DFT results

DFT (r2SCAN) run on La2Au4Zn2AlGa in C222, no. 21, +5.4% shear strain between [100] and [010] finished: calculated bandgap = 0.00 eV
r2SCAN+D3(BJ) run on Ba2PbS3 in P-3m1, no. 164 (remark: doubtful: it includes the strain energy of another functional's geometry) finished: heat of formation = -1.89 eV per atom
MVS run on Pd3Cu3Au2 in Cmmm, no. 65, +2% biaxial strain in the (001) plane finished: D(E) averaged from about 0.2 eV below to about 0.2 eV above EF = 0.363 states/eV per atom
hybrid DFT (HSE06) run on KAlTe2 in P4_2/m, no. 84, -1.5% biaxial strain in the (001) plane finished: cell volume per atom = 48.4 Å^3/atom
MS2 run on C4H3Cl2NS in P2_1/c, no. 14, at 1.5 GPa finished: CBM effective mass = 1.61 m_0
DFT-PBEsol run on SrMnAs2 in I4/mmm, no. 139, at 1.5 GPa finished: total magnetic moment per atom = 0.00 μB/atom
DFT-PBEsol run on Mg3La3NiPd2 in P-62m, no. 189 finished: cell volume per atom = 22.6 Å^3/atom
rSCAN run on B5AlN4P2 in R3, no. 146 finished: hole effective mass (harmonic mean over directions) = 0.804 m_0
DFT-PBEsol run on MgHg2Zn2Te5 in R3m, no. 160, R3m order with 29% unlike pairs (remark: doubtful: the gap is so narrow that the bands may be crossed or inverted) finished: calculated bandgap = 0.06 eV
vdW-DF2 run on Ba2MgF6 in I4/mmm (remark: doubtful) finished: hole effective mass (harmonic mean over directions) = 3.123 m_0
DFT (r2SCAN) run on MgMnSi in P4/nmm, no. 129, -1.2% uniaxial strain along [001] (remark: doubtful) finished: cell volume per atom = 15.7 Å^3/atom
DFT (r2SCAN) run on η-AuSn4 in Ccce, +1.2% uniaxial strain along [100] finished: D(E) averaged from about 0.2 eV below to about 0.2 eV above EF = 0.412 states/eV per atom, uniaxial stress (tension positive) = 0.684 GPa
MACE-MPA-0 (machine-learned potential) run on Sc4O3 in I4/mmm, no. 139 finished: VRH shear modulus G = 91.10 GPa, isotropic Young's modulus in the Voigt–Reuss–Hill (VRH) scheme = 230.1 GPa, second-order elastic constant C11 = 258.8 GPa, second-order elastic constant C12 = 116.7 GPa, second-order elastic constant C13 = 114.4 GPa, second-order elastic constant C33 = 248.5 GPa
DFT (r2SCAN) run on Ba2Pd6GaAs in R-3m, no. 166 finished: second-order elastic constant C33 = 109.2 GPa, second-order elastic constant C44 = 17.10 GPa, Hill-averaged Poisson ratio = 0.384, aggregate compressional wave velocity VP = 3.811 km s⁻¹, shear sound speed (polycrystalline) = 1.654 km s⁻¹, θD from elastic constants = 198.8 K
WC run on AuCuIn2O2Se2 in P-4m2, no. 115, on the lattice of AuCuBi2O2Se2 finished: D(E) averaged from about 0.2 eV below to about 0.2 eV above EF = 0.353 states/eV per atom
hybrid DFT (HSE06) run on sodium indate in R-3m, no. 166, -0.8% uniaxial strain along [1-100] finished: unit-cell edge length a = 3.225 Å, c = 16.43 Å, crystal density = 5.685 g/cc, ⟨dNN⟩ = 2.252 Å, minimum first-shell distance around O = 2.192 Å, first-shell O bond distance (max.) = 2.448 Å [lab value: unstrained NaInO2 (rhombohedral delafossite, R-3m): a = 3.235 Å (hexagonal setting)]
MACE-MPA-0 (machine-learned potential) run on Pb3TaHf2O9 in P-3m1, no. 164 finished: bulk modulus B = 164 GPa
SCAN+rVV10 run on C4H6O in C2/c, no. 15 finished: calculated smallest direct gap = 3.892 eV
HSE06+D3 run on CaSrP2Te3Se3 in P1, no. 1 finished: cell volume per atom = 31.7 Å^3/atom
DFT-PBE run on Tm2Mn9Co3As7 in Pm finished: heat of formation = -0.40 eV per atom
MS-B86bl run on alpha-iron sesquioxide, +1.12% shear strain between [11-20] and [0001] finished: total magnetic moment per atom = 1.99 μB/atom [lab value: unstrained Fe2O3 (α (hematite), R-3c): saturation moment per atom = 0.002 μB (in a saturating field, along perpendicular to [111], weak ferromagnetic moment of canted antiferromagnet)]
rev-vdW-DF2 run on AlInSi2Te6 in P312 finished: minimum optical phonon frequency ω_min at the Γ point (imaginary modes negative) = 44.39 cm^-1
WC run on FeCoNi6 in P4/mmm, no. 123 finished: total magnetic moment per atom = 1.04 μB/atom
DFT (r2SCAN) run on BaIrRhO6 in P312 finished: unit-cell edge length a = 5.290 Å, c = 5.555 Å, crystal density = 6.519 g/cc, ⟨dNN⟩ = 2.028 Å
DFT (LDA) run on KCdPS4 in I-4, no. 82 (remark: doubtful) finished: hole effective mass (harmonic mean over directions) = 3.071 m_0
DFT (LDA) run on TiV3S5Te3 in P3m1, no. 156 (remark: doubtful: it includes the strain energy of another functional's geometry) finished: heat of formation = -0.92 eV per atom
HSE06+BSE run on elemental phosphorus in R-3m, no. 166 finished: EB of the lowest-lying direct exciton = 0.717 eV, excitation energy of the lowest-lying bright excitonic state = 3.599 eV, real part of the complex refractive index at 589 nm with excitonic effects = 2.399 [lab value: P (Cmce): exciton binding = 0.0097 eV (at 12 K, by infrared magneto-reflection, on a single crystal); P (white, I-43m): refractive index = 2.093 (at 657 nm)]
PET-OMat-S (machine-learned potential) run on Pt5Ag4 in I4/mmm, no. 139 finished: cell volume per atom = 16.3 Å^3/atom
DFT (r2SCAN) run on Pb3Ge7 in I-4m2, no. 119 finished: heat of formation = 0.16 eV per atom
rMS-RPBEl run on TiMn2Se6 in P-3m1, no. 164, at 1 GPa finished: total magnetic moment per atom = 0.67 μB/atom
DFT-PBEsol run on In3Al3P5Sb in P3m1 finished: R at 589 nm = 34.74 %, refractive index at a wavelength of 589 nm = 3.833, optical extinction coefficient at a wavelength of 589 nm = 0.370, refractive index at a wavelength of 193 nm = 1.077, optical extinction coefficient at a wavelength of 193 nm = 2.512
DFT-PBEsol run on Li2AgAsI6 in R-3 finished: cell volume per atom = 30.4 Å^3/atom